First-principles data

Compound, Space group, System, lab value, Functional, Remark, Result
ordered PtGe0.5Si0.5, "P21/m, #11", -, -, GGA-PBEsol, -, formation energy -0.62 eV/atom
Ru, Fm-3m, "Fe substituting for Ru, 1 in 27", -, GGA-PBEsol, -, density of states within about 0.4 eV of the Fermi level 1.045 states/eV per atom; spin polarisation near the Fermi level -2.23 %; net spin moment of the cell 1.415 μB; largest spin moment on one atom 2.046 μB
antimony(III) sulfide, "Pnma, #62", "two-dimensional crystal, 1 layer", -, PBE+D3(BJ), -, mean distance to the nearest neighbour 2.525 Å; height between the outermost atoms 5.105 Å; lattice constant a 3.831 Å; lattice constant b 10.64 Å
Ta2WMo2(0 1 0) surface, "Fmmm, #69", 9.1 Å film, -, r²SCAN, doubtful: it includes the strain energy of another functional's geometry, surface energy 2.87 J/m2
body-centered tetragonal indium metal(1 1 0) surface, -, 4.9 Å film, In (I4/mmm): mean surface energy = 0.63 J/m² (generally measured just below the melting point), GGA-PBE, -, surface energy 0.41 J/m2
InGaAlN3(1 0 0) surface, "P21, #4", 9.8 Å film, -, revPBE+D3(BJ), -, ionization potential 5.22 eV
titanium(IV) sulfide, "P-3m1, #164", "two-dimensional crystal, 1 layer", -, LDA, doubtful, density of states within about 0.2 eV of the Fermi level 0.181 states/eV per atom
PtNiGeSi, Pmn21, -, -, GGA-PBEsol, -, density of states within about 0.4 eV of the Fermi level 0.298 states/eV per atom
Y3TlZnAs3P, "R3m, #160", -, -, GGA-PBE, -, density 4.569 g/cm³; mean distance to the nearest neighbour 2.677 Å; lattice constant a 9.270 Å; lattice constant c 11.61 Å; mean distance from P to its 4 nearest neighbours 2.658 Å; mean distance from As to its 4 nearest neighbours 2.753 Å
HfVO4, Cmmm, "(010) surface, 13.3 Å film", -, revPBE, -, density of states within about 0.2 eV of the Fermi level 0.432 states/eV per atom; largest spin moment on one atom 1.136 μB
chalcopyrite AGS(1 1 0) surface, -, 8.0 Å film, -, LDA, doubtful: it includes the strain energy of another functional's geometry, surface energy 0.60 J/m2
TiAl4(0 0 1) surface, "Immm, #71", 7.0 Å film, -, GGA-PBE, -, density of states within about 0.2 eV of the Fermi level 1.040 states/eV per atom
KMgZn3AsO3, Amm2, -, -, WC, doubtful, hole mass (harmonic mean over directions) 0.549 m_e
cubic gallium(III) phosphide(1 1 0) surface, -, 9.6 Å film, "electron affinity = 3.74 eV ((110) face, photoemission ionisation energy less the band gap)", PBEsol+D3(BJ), -, electron affinity 4.48 eV
Ca2AuN, Cmcm, -, volume = 19.89 Å³/atom (diffraction), r²SCAN, -, volume 19.8 Å³/atom
Na4SSe, P4/mmm, -, -, HSE06@PBE, -, theoretical band gap 3.16 eV